crystal	symmetry	method	atomic volume [Å³/atom]	expt.
Rb2CrCl4	I4/mmm	r²SCAN	29	volume = 29.78 Å³/atom (diffraction)
Ru	-	r²SCAN	14	volume = 13.57 Å³/atom (diffraction)
ordered ZrTe0.5Se1.5	Pmn2_1, No. 31	PET-OMAD-S+D3(BJ) (machine-learned potential)	24	-
Ta2TiO6	Cm, No. 8	PBEsol	11	-
SnTeS	P4_2mc, No. 105	r2SCAN+D3(BJ)	31	-
Y2Pt6Si	R-3m, No. 166	PET-OMAD-S (machine-learned potential)	17	-
RbKCdSi	Amm2, No. 38	SCAN	35	-
Ag3Pd3Sn2	Pmm2, No. 25	r²SCAN	17	-